Calculated properties

formula, space group, system, observed, method, remark, calculated band gap Eg [eV]
orthorhombic YSc4GaN6, No. 65, "(010) in-plane biaxial strain of +1.6%, no out-of-plane cell relaxation", -, DFT (PBEsol), -, 0.19
LiAg2Al2, P4/nmm, -, -, DFT (r2SCAN), -, 0.00
hexagonal MgCd2S3, No. 186, -1% biaxial strain parallel to (10-10), -, HSE06@PBE, -, 2.50
Ag3Sb, Pmm2, +1.5% shear strain between [001] and [010], "unstrained Ag3Sb (phase not stated): band gap 0 eV (metallic, no gap)", SCAN, -, 0.00
SnSiO4, Pc, +3% biaxial strain in the (001) plane, -, DFT (PBEsol), -, 3.10
HfZrS4, I-4m2, at 5 GPa, -, DFT (PBEsol), -, 0.00
tetragonal CdMnTe2, No. 123, -, "CdMnTe2 (alloy, F-43m): band gap 2.2 eV (293 K, optical absorption edge)", WC, not the ground state, 0.00
hexagonal ordered K0.5Li0.5Se, No. 194, -, -, GW (G₀W₀@PBEsol), -, 1.77
WTiO4, Cmmm, -1.5% biaxial strain in the (001) plane, -, DFT (PBE), -, 0.00
O3-type NaCoO2, -, -, -, GW (G₀W₀@PBE), -, 1.91
3R-WS2, -, "[1-100], [0001] shear strain component = +1.2%", "unstrained WS2 (3R, R3m): optical gap 2.07 eV", GW (G₀W₀@PBEsol), -, 1.36
rhombohedral LiSbS2, No. 166, -1% [11-20] uniaxial strain, -, PBEsol+D3, -, 0.86
monoclinic Hf2ZrTiO8, No. 8, pressurized to 4 GPa, -, hybrid DFT (HSE06), -, 4.47
orthorhombic SrBaTi2O6, No. 25, -, "Ba0.5Sr0.5TiO3 (alloy, Pm-3m): optical gap 3.05 eV (film, spin-coated at 5500 rpm on Si(100), annealed 850 C, reflectance Tauc plot)", DFT (PBEsol), -, 1.85
spinel CdAl2O4, -, -, -, HSE06@PBE, -, 4.40
Al3PSb2, P3m1, -, -, hybrid DFT (HSE06), -, 0.99